Simulation summary

Formula & Symmetry & System & Method & Volume [Å³ per atom] & experiment \\
\hline
B$_2$NAs & P-4m2, #115 & +2% biaxial strain in the (001) plane & r²SCAN+rVV10 & 9.8 & - \\
AlB2-type zirconium diboride & - & at 5 GPa & r2SCAN & 10.1 & ZrB2 (P6/mmm) at ambient pressure: volume 10.18 Å³/atom (diffraction) \\